Computed values

LDA run on Hf₃GaC (space group #221) finished: softest optical mode frequency at q = 0 (negative if unstable) = 113.3 cm^-1
MACE-MPA-0 (machine-learned potential) run on MgLaPd₄In₂ (space group #166) (remark: without LO-TO splitting) finished: highest-frequency Γ mode without LO–TO splitting = 253 cm^-1
GW (G0W0@PBE) run on MgTe (space group F-43m), +1% biaxial strain in the (110) plane, other dimensions held finished: calculated E_gap = 3.57 eV [measured: unstrained MgTe (F-43m): band gap = 3.6 eV]
LDA run on Rb₂SeCl₆ (space group #225) finished: directional harmonic mean hole mass ⟨1/mh*⟩⁻¹ = 2.381 m_0